DFT results

In4Al2P3As3 in P3m1, no. 156
functional: HSE06
remark: doubtful: it includes the strain energy of another functional's geometry
formation energy: -0.41 eV per atom

ordered InBr0.8I0.2 in C2/m, no. 12, +2.4% shear strain between [001] and [010]
functional: r²SCAN
remark: doubtful
hole mass (harmonic mean over directions): 0.304 m_e

BaHfSb2O8 in C2/m, no. 12
functional: PBEsol
computed band gap: 2.34 eV

RhNi3Cu4 in I4/mmm, no. 139
functional: MACE-MPA-0 (machine-learned potential)
formation energy: 0.06 eV per atom

C13H10P4O5 in C2
functional: r²SCAN+D4
remark: doubtful: the cell isn't fully relaxed
formation energy: -0.32 eV per atom

MgMnCu4Cd2 in P4/mmm, no. 123
functional: r²SCAN
density of states within about 0.4 eV of the Fermi level: 0.314 states/eV per atom
largest spin moment on one atom: 4.072 μB

SiO2 in P6_222, no. 180, -1.2% uniaxial strain along [0001]
functional: GW (G0W0 from PBE)
computed band gap: 8.76 eV
measured: unstrained SiO2 (α-quartz, P3121): band gap = 8.9 eV

Cu3IrCd8 in Pm-3m, no. 221
functional: HSE06
formation energy: 0.12 eV per atom

Ba2BiVN4 in P4mm, no. 99, at 16 GPa
functional: rSCAN
density of states within about 0.2 eV of the Fermi level: 0.193 states/eV per atom

MgV2P2O10 in C2/m, no. 12
functional: r²SCAN
magnetic moment: 0.13 μB per atom

ZrTiVN3 in P3m1, +2.4% biaxial strain in the (0001) plane, other dimensions held
functional: r²SCAN
mean distance to the nearest neighbour: 2.172 Å
shortest distance from N to its first shell of neighbours: 2.135 Å
longest distance from N to its first shell of neighbours: 2.277 Å

NaNbO3 in P4mm, no. 99, +3.6% shear strain between [001] and [110]
functional: LDA
energy relative to the unstrained cell: 2.310 meV/atom
shear stress: 1.934 GPa

CoPtCu5 in R3m, no. 160, +2.4% biaxial strain in the (0001) plane
functional: r²SCAN
volume: 12.5 Å³ per atom

InAl3NSb3 in Pmm2, no. 25
functional: SOGGA11
remark: without LO-TO splitting
highest zone-center phonon: 397 cm⁻¹

Ir7Ni2 in P-31m
functional: PET-OMat-S (machine-learned potential)
volume: 13.8 Å³ per atom

WMn2Ge in P4/mmm, no. 123
functional: MACE-MPA-0 (machine-learned potential)
elastic constant C44: 89.73 GPa
Poisson's ratio (Hill average): 0.301
longitudinal speed of sound in a polycrystal: 4.530 km/s
transverse speed of sound in a polycrystal: 2.417 km/s
elastic Debye temperature: 344.4 K

Sb8S9 in R-3m, -2.4% uniaxial strain along [1-100], other dimensions held
functional: r²SCAN+D3(BJ)
mean distance to the nearest neighbour: 2.695 Å
shortest distance from S to its first shell of neighbours: 2.622 Å
longest distance from S to its first shell of neighbours: 2.878 Å

NdCuPb in P63/mmc
functional: SevenNet-0 (machine-learned potential)
remark: not the ground state
elastic constant C44: 20.04 GPa
Poisson's ratio (Hill average): 0.367
longitudinal speed of sound in a polycrystal: 3.034 km/s
transverse speed of sound in a polycrystal: 1.389 km/s
elastic Debye temperature: 160.1 K

URh2Si2 in Fmmm, no. 69
functional: PBEsol
lattice constant a: 5.607 Å
lattice constant b: 5.612 Å
lattice constant c: 9.981 Å
density: 10.57 g/cm³
mean distance to the nearest neighbour: 2.491 Å

TaNbWMo in P4_222, no. 93
functional: HSE12s
density of states within about 0.4 eV of the Fermi level: 0.664 states/eV per atom

PtCoNi in P3m1, no. 156
functional: PBEsol
formation energy: 0.06 eV per atom

orthorhombic AgCNS
functional: LAK
computed band gap: 2.81 eV
measured: AgCNS (C2/c): band gap = 3.4 eV (powder, nanostructure, diffuse reflectance)

Ti3MoRu3Co in P4mm, no. 99
functional: r²SCAN
bulk modulus: 228 GPa

CH2ClI in Pna2_1, no. 33, at 2 GPa
functional: DD-RSH-CAM
computed band gap: 5.35 eV

LaSc3As4Se4 in Pm, no. 6, +2.25% biaxial strain in the (010) plane, other dimensions held
functional: r²SCAN
energy relative to the unstrained cell: 10.14 meV/atom
mean in-plane stress, positive in tension: 3.207 GPa

TiNb2Ru4Al in R-3m, no. 166, -2% biaxial strain in the (0001) plane
functional: SevenNet-0 (machine-learned potential)
volume: 15.0 Å³ per atom

ZnSnSCl2 in Cmcm, +1.6% uniaxial strain along [001]
functional: HSE06
computed band gap: 3.13 eV

Zr2NbRh2 in Immm, no. 71
functional: HISS
remark: without LO-TO splitting
highest zone-center phonon: 248 cm⁻¹

hcp Cd
functional: PET-OMAD-S (machine-learned potential)
lowest optical phonon at the zone centre (negative if imaginary): 31.80 cm⁻¹

RuFeZn4 in Pmmm
functional: optB88-vdW
magnetic moment: 0.33 μB per atom

BeCd3S2Se2 in R3m
functional: PET-OMAD-S (machine-learned potential)
bulk modulus: 59 GPa

CoAgCu3 in R3m, no. 160
functional: PBEsol
volume: 12.4 Å³ per atom